DFT results

| formula | symmetry | case | method | remark | result | lab value |
|---|---|---|---|---|---|---|
| rock-salt CaSe | Fm-3m | (001) surface, 14.7 Å film | HSE06@PBE | - | calculated electronic band gap 3.2 eV | bulk CaSe (Fm-3m): band gap = 3.85 eV |
| InGaSe2 | P63mc | P substituting for Se (next to 3 Ga), under -1.5% of biaxial strain in the (0001) plane, 6.25% P | PBE+D3(BJ) | doubtful: the moment doesn't fit the electron count, so bands are partly filled on this k-mesh | calculated max. energy gap near E_F 0.460 eV; calculated HOMO-LUMO gap 0.000 eV | - |
| NbTa3S8 | - | two-dimensional crystal | DFT-PBE | - | workfunction 6.0 eV | - |
| tetragonal barium tungstate | - | (001)-oriented surface, slab thickness = 12.9 Å | optB88-vdW | - | conduction band minimum below the vacuum level 2.4 eV | - |
| ZrTiNi8As4 | Cmmm | - | DFT-PBEsol | - | atomic volume 13 Å3/atom | - |
| NbTaSc2O8 | P1, triclinic | - | DFT-PBEsol | - | atomic volume 11 Å3/atom | - |
| KO3Br | R3m, rhombohedral | - | HSEsol | - | calculated electronic band gap 5.0 eV | - |
| Co3Mn | P4/mmm, tetragonal | (110)-oriented surface, slab thickness = 7.9 Å | DFT-PBEsol | - | DOS within ~0.2 eV of E_F 1.188 states/eV per atom; spin polarisation in the vicinity of the Fermi level -34.88 %; largest single-site spin moment (m_max) 3.441 μB | - |
| Zn3MgF8 | Immm, orthorhombic | - | PET-MAD-S 1.6+D3(BJ) (machine-learned potential) | - | Voigt–Reuss–Hill shear modulus 45.10 GPa; Young's modulus (Voigt–Reuss–Hill average) 119.4 GPa; highest Γ-point phonon frequency of the simulation cell 530.1 1/cm; ZnF2–MgF2 mixing energy (P42/mnm endmembers as reference) 3.620 meV/atom | - |
| tin monoxide | - | two-dimensional crystal | DFT (LDA) | - | lattice parameter along the a axis 3.319 Å; b-axis length 3.623 Å; geometric thickness (center to center of the outermost atoms) 2.678 Å | - |
| Ti4CN3 | R-3m, rhombohedral | (11-20)-oriented surface, slab thickness = 7.5 Å | DFT-PBE | - | average nearest-neighbour interatomic distance 2.036 Å; geometric slab thickness excluding atomic radii 6.123 Å; shortest nearest-neighbor distance 1.977 Å | - |
| Ge4TeSe3 | - | two-dimensional crystal | PW91 | - | calculated electronic band gap 1.0 eV | - |